{"formula": "NiPtBa₄", "sg": "C2/m, No. 12", "xc": "DFT (r2SCAN)", "mean atomic volume [Å3/atom]": 44.8}
{"formula": "InAuGeSe₂S₂", "sg": "C2, No. 5", "case": "ε_[100] = -1.6%, uniaxial", "xc": "PET-OMat-S (machine-learned potential)", "mean atomic volume [Å3/atom]": 25.4}
{"formula": "Pb₃MgTeS₂Se", "sg": "P1, No. 1", "case": "pressure: 1 GPa", "xc": "hybrid DFT (HSE06)", "mean atomic volume [Å3/atom]": 26.9}
{"formula": "Cd₅Mg₂Te₇", "sg": "R3m, No. 160", "case": "+0.75% (0001) biaxial strain", "xc": "DFT (PBEsol)", "mean atomic volume [Å3/atom]": 34.3}
{"formula": "CdCoFe", "sg": "P6₃/mmc, No. 194", "xc": "PET-OMat-S (machine-learned potential)", "mean atomic volume [Å3/atom]": 14.3}
{"formula": "ordered Hf₀.₂Zr₀.₈Zn", "sg": "P4/mmm, No. 123", "xc": "DFT (r2SCAN)", "mean atomic volume [Å3/atom]": 18.2}
{"formula": "PdMoWV", "sg": "P4mm, No. 99", "case": "P4mm configuration, 29% heteroatomic pairs", "xc": "DFT (PBEsol)", "mean atomic volume [Å3/atom]": 14.6}
{"formula": "P", "sg": "R3̄m, No. 166", "case": "pressure: 4 GPa", "xc": "HSE06+D3", "mean atomic volume [Å3/atom]": 20.2, "expt.": "P (Cmce) at ambient pressure: volume 19.03 Å³/atom (293 K, diffraction)"}
{"formula": "Ga₂In₅As₇", "sg": "R3m, No. 160", "xc": "MACE-MPA-0 (machine-learned potential)", "mean atomic volume [Å3/atom]": 28.1}
{"formula": "Zn₂BePbSe₄", "sg": "P3m1, No. 156", "xc": "DFT (r2SCAN)", "mean atomic volume [Å3/atom]": 24.4}
{"formula": "Cd₂TeCl₂", "sg": "P3̄m1, No. 164", "xc": "rev-vdW-DF2", "mean atomic volume [Å3/atom]": 26.5}
{"formula": "ordered Sn₀.₅Ge₁.₅Pb₃", "sg": "I4̄m2, No. 119", "case": "-1.5% (001) biaxial strain", "xc": "PET-MAD-S 1.6 (machine-learned potential)", "mean atomic volume [Å3/atom]": 34.7}
{"formula": "Ta₂NbSiC₄", "sg": "P3m1, No. 156", "xc": "PET-MAD-S 1.6 (machine-learned potential)", "mean atomic volume [Å3/atom]": 13.2}
{"formula": "FeWTa₂", "sg": "P4/mmm, No. 123", "case": "AFM stacking of FM (001) layers", "xc": "DFT (LDA)", "mean atomic volume [Å3/atom]": 14.9}
{"formula": "Ag₂YSb", "sg": "P6₃/mmc, No. 194", "xc": "DFT (r2SCAN)", "mean atomic volume [Å3/atom]": 22.5}
{"formula": "MgCu₂Au", "sg": "I4̄m2, No. 119", "xc": "DFT (r2SCAN)", "mean atomic volume [Å3/atom]": 14.4}